Computed values

At the r2SCAN+rVV10 level, the (11-20) face of hexagonal Zn4AuY (P6/mmm) (6.6-Å-thick slab) (remark: doubtful) shows an average DOS within approximately ±0.2 eV of the Fermi level of 0.569 states/eV per atom.
According to PBE+D3(BJ), Y2GeI2 (C2/m) has a lattice parameter along the a axis of 7.226 Å, a lattice constant b of 4.199 Å, a lattice constant c of 10.71 Å, a crystal density of 5.285 g/cm^3, an average distance from each atom to its closest neighbor of 2.974 Å and a mean Y–neighbor distance (6 nearest neighbors) of 3.003 Å.
At the r²SCAN level, the (0001) face of dhcp Co (9.9-Å-thick slab) shows an average DOS within approximately ±0.2 eV of the Fermi level of 0.686 states/eV per atom, a DOS spin polarization near E_F of -62.23 % and a largest single-site spin moment (m_max) of 1.881 Bohr magnetons.
At the HSE06+D3(BJ) level, a sheet of hexagonal InS (P-6m2) (1L) shows a calculated direct gap E_g,dir of 2.914 eV. As measured, bulk InS (orthorhombic, Pnnm) has a smallest direct gap of 2.58 eV (single crystal, 10 K, optical absorption).
At the r²SCAN level, the (010) face of cementite-type Pd3P (7.4-Å-thick slab) shows an E_vac − E_F of 4.7 eV.
At the PBEsol level, Ag2AlGaTe4 (I-4) shows an electron effective mass m* of 0.07 m₀.
At the LAK level, a substitutional Ru impurity at the Co site (RuCo) in cubic Cu2Co (Fm-3m) (Ru doping level: 12.5%) shows an average DOS within approximately ±0.4 eV of the Fermi level of 0.408 states/eV per atom, a DOS spin polarization near E_F of -31.26 %, a total spin moment m_s of the cell of 16.32 Bohr magnetons and a largest single-site spin moment (m_max) of 2.002 Bohr magnetons.
At the r²SCAN level, the (11-20) face of trigonal AlGaNAs (P3m1) (5.4-Å-thick slab) shows an ionization energy of 5.3 eV.